Simulation summary

Na2SbAsSe4 (#1) | evGW0 from r2SCAN | minimum vertical QP gap in eigenvalue-only self-consistent GW with fixed W (evGW0): 1.98 eV
LiAgSb2Se4 (#11) | r2SCAN | total magnetic moment per atom: 0.00 μB/atom
ZrGeSi (#63) | r2SCAN | crystal density: 6.07 g/cm³ | energy relative to competing phases: 8 meV/atom | E_coh: 5.39 eV per atom | DOS at the Fermi level: 0.20 per eV per atom
CoNiPt(0001) (#151) | r2SCAN | workfunction: 5.12 eV
MgBeSi2As4 (#82) | r2SCAN | volume per atom: 21.1 Å³/atom
NaGdTi2O6 (Cmcm) | r2SCAN | heat of formation: -3.29 eV per atom
SrMg2Sb2(01-11) (#164) | r2SCAN | E_vac − E_VBM: 4.01 eV
BaFe2S3 (#26) | r2SCAN | total magnetic moment per atom: 0.00 μB/atom
Zr5S8 (#166) | r2SCAN | total magnetic moment per atom: 0.00 μB/atom
CsCuSiS4 (#140) | r2SCAN | total magnetic moment per atom: 0.00 μB/atom
LaZn2Ga2 (#139) | PBEsol | theoretical energy band gap: 0.00 eV
Zr3AlC3 (P63/mmc) | r2SCAN | shear modulus G: 119 GPa | Young modulus: 295 GPa
Li5Tl2 (#166) | r2SCAN, for the best-conducting or the mean polarisation (remark: above a zero of ε1 at 2.78 eV that is too damped to count) | lowest plasmon energy for the electric field along the most conductive direction or averaged over directions: 10.36 eV
Ir2SnSb4Te (Pnnm) | r2SCAN | total magnetic moment per atom: 0.00 μB/atom
La2Ta3O8S2 (Pnnm) | r2SCAN | heat of formation: -3.10 eV per atom
GdScO3 (#62) | derived from displacements and Berry phases for the dielectric response (r2SCAN) | mean polar phonon frequency: 176 cm⁻¹
KBaBiUO7 (#40) | HSE06 | theoretical lowest direct bandgap: 2.96 eV | crystal density: 7.00 g/cm³ | energy relative to competing phases: 54 meV/atom
Ge2SbTe4 (R-3m) | rev-vdW-DF2 | theoretical energy band gap: 0.00 eV
Hf4CN3 (#221) | r2SCAN | total magnetic moment per atom: 0.00 μB/atom
LaTe (#194), spin-orbit: if heavy | the bands' velocities (r2SCAN, with PBEsol's spin-orbit correction) | unscreened free-carrier plasma energy (r2SCAN meta-GGA, any SOC correction included): 3.00 eV
Tc3N (#187) | r2SCAN | intrinsic resistivity at 300 K: 16.6 micro-ohm cm
HgAl2Te4 (#7) | an optimally tuned hybrid with spin-orbit coupling | theoretical energy band gap: 2.02 eV
2H delafossite AuAlO2 | r2SCAN+rVV10 | theoretical energy band gap: 0.99 eV
Tm2O3 (R-3c) | r2SCAN | shear modulus G: 76 GPa | Young modulus: 197 GPa; vs observed: Tm2O3 (Ia-3): shear modulus 69.39 GPa (sonic resonance), Young's modulus 185 GPa (polycrystal, compiled measured moduli)